DFT results

compound  space group  case  theory  remark  cell volume per atom [Å^3/atom]  lab value
ZnMgS<sub>2</sub>  R3m, No. 160  -  PBEsol+D3(BJ)  -  20.7  -
InLuSe<sub>2</sub>  Cm, No. 8  -  DFT-r2SCAN  -  27.6  -
calcium selenate  I-4, No. 82  -  MACE-MPA-0 (machine-learned potential)  doubtful: it relaxed to a cell whose proportions differ from the given one's by over 8%  24.2  -
CuZrMg<sub>2</sub>  I4/mmm, No. 139  -  DFT-r2SCAN  -  19.1  -
In<sub>2</sub>Ni<sub>3</sub>Ge  P6/mmm, No. 191  -  PET-MAD-S 1.6 (machine-learned potential)  -  16.1  -
WC-type tantalum(IV) carbide  -  -  DFT (LDA)  -  11.1  TaC (Fm-3m): volume 11.04 Å³/atom (diffraction)
4H-SiC  P63mc  -3.6% biaxial strain in the (0001) plane  PBEsol+D3(BJ)  -  9.6  unstrained SiC (27-layer polytype, R3m): volume 10.34 Å³/atom (diffraction)
Al<sub>3</sub>MnTiHf<sub>2</sub>  P6mm, No. 183  -2% strain applied along the [11-20] axis  DFT-PBEsol  -  16.1  -
BaNi3  R-3m  -  PET-OMat-S (machine-learned potential)  -  19.6  -
NaIn2GaI4  P2/m  +0.75% uniaxial strain along [001]  rev-vdW-DF2  -  38.6  -
PtS  P42/mmc  at 9 GPa  PET-OMat-S (machine-learned potential)  -  17.8  PtS (P42/mmc) at ambient pressure: volume 18.36 Å³/atom (diffraction)
TiRuCu  I4mm  -  PET-MAD-S 1.6 (machine-learned potential)  -  13.7  -
WTiS<sub>2</sub>Te<sub>2</sub>  P3m1, No. 156  -  r2SCAN+D3(BJ)  -  22.3  -
SnPbSSe  P2/m, No. 10  -  HSEsol+SOC  -  25.7  -
Ni<sub>3</sub>CrS<sub>4</sub>  P-43m, No. 215  -  optB88-vdW  -  17.5  -
TaIrSi  F-43m  -  BLYP  -  18.2  TaIrSi (Pnma): volume 14.64 Å³/atom (diffraction)